Computed values

- InAl₄P₃As₂ (space group Cm), (0 1 0) facet, 4.0 Å film: HSE06 calculated Eg 2.80 eV
- HgMg₃S₂Te₂ (space group P3m1), (112̄0) facet, 8.6 Å film: WC calculated Eg 1.83 eV
- PbFCl-type BaFI, (1 0 0) facet, 9.2 Å film: HSE06@PBE calculated Eg 4.59 eV
- 2H-WTe2 (space group P63/mmc), sheet, 1 layer: rev-vdW-DF2 calculated Eg 1.09 eV [measured: WTe2 (1T' monolayer, Pmn21): band gap = 0.06 eV (monolayer, film, doped, ARPES)]
- InGaP₂ (space group P3m1), (112̄0) facet, 8.1 Å film: PBE calculated Eg 1.66 eV [measured: bulk InGaP2 (alloy, F-43m): band gap = 1.9 eV (295 K)]
- rock-salt MgTe: PBEsol calculated Eg 0.43 eV [measured: MgTe (F-43m): band gap = 3.67 eV (2 K)]
- W₂MoS₃Se₃ (space group Cm), 2D sheet, 1 layer: vdW-DF2 calculated Eg 1.20 eV
- SO₆I₂ (space group C2/c), 2D sheet, 1 layer: HSE06@PBE calculated Eg 3.35 eV
- 2H-TaS2 (space group P63/mmc), sheet, 1 layer: LDA (VWN) calculated Eg 0.00 eV
- rhombohedral CsGeCl₃, (112̄0) facet, 11.6 Å film: PBE calculated Eg 2.82 eV
- rutile MgF₂ (space group P4₂/mnm): HSE06@PBE calculated Eg 9.46 eV [measured: band gap = 12.4 eV (reflectance)]
- Rb₂KAsCl₆ (space group Fm3̄m): HSE06@PBE calculated Eg 4.38 eV
- MnFe₂Ni₃ (space group P2/m), (0 0 1) facet, 12.2 Å film: LDA calculated Eg 0.00 eV
- HfGeO₄ (space group Cmmm), (1 0 0) facet, 13.2 Å film: PW91 calculated Eg 0.92 eV
- corundum-type Ga₂O₃, (0001) facet, 6.7 Å film: PBEsol+D3 calculated Eg 3.07 eV [measured: bulk Ga2O3 (α, corundum, R-3c): band gap = 5.1 eV]
- DyLuZn17 (space group R3m): PBEsol calculated Eg 0.00 eV
- tetragonal HfO₂, (1 0 0) facet, 3.5 Å film: MS2 calculated Eg 4.13 eV [measured: bulk HfO2 (phase not stated): band gap = 5.78 eV]
- InScO₃ (space group R3c), (112̄0) facet, 8.2 Å film: HSE06 calculated Eg 3.31 eV
- beta-V₂O₅ (space group P2₁/m), 2D sheet, 1 layer: PBE+D3(BJ) calculated Eg 1.58 eV [measured: bulk V2O5 (Pmmn): band gap = 2.2 eV (indirect)]
- Cs, slab model of the (110) surface, about 8 Å thick: PBE calculated Eg 0.00 eV
- Cs₂CdF₄ (space group I4/mmm): PBE0@PBE calculated Eg 6.77 eV
- ferroelectric LiNbO₃ (space group R3c): PBEsol calculated Eg 3.47 eV [measured: optical gap = 3.8 eV (single crystal, onset of fundamental absorption, approximate)]
- wurtzite ZnSe (space group P63mc), (10-10) surface, 7.0 Å film: HSE06@PBE calculated Eg 2.85 eV [measured: bulk ZnSe (wurtzite, P63mc): band gap = 2.8 eV (300 K, direct)]
- CuInAl, slab model of the (110) surface, about 9 Å thick: PW91 calculated Eg 0.00 eV
- FeTeSe (space group Pmn2₁): HSE06 calculated Eg 1.35 eV
- M'-type YTaO₄: HSE06@PBE calculated Eg 5.97 eV [measured: optical gap = 5.1 eV (at an unstated temperature, from absorption and luminescence, on a powder)]
- AlInGa6P4As4 (space group P1): r2SCAN calculated Eg 1.56 eV
- Na₂LiF₃ (space group P3̄m1), (101̄0) facet, 5.5 Å film: PBE+D4 calculated Eg 5.70 eV
- Sc₄AlInN₆ (space group Cmmm), (0 1 0) facet, 20.2 Å film: HSE06 calculated Eg 1.51 eV
- ScSbSe2Te (space group R3m), sheet, 2 layers: SCAN (remark: doubtful: so small a gap may close between the k-points) calculated Eg 0.03 eV
- Au3In (space group Pmmn), (001) surface, 10.2 Å film: PBE calculated Eg 0.00 eV
- RhCo₂NiAl₄ (space group P4/mmm): LAK calculated Eg 0.00 eV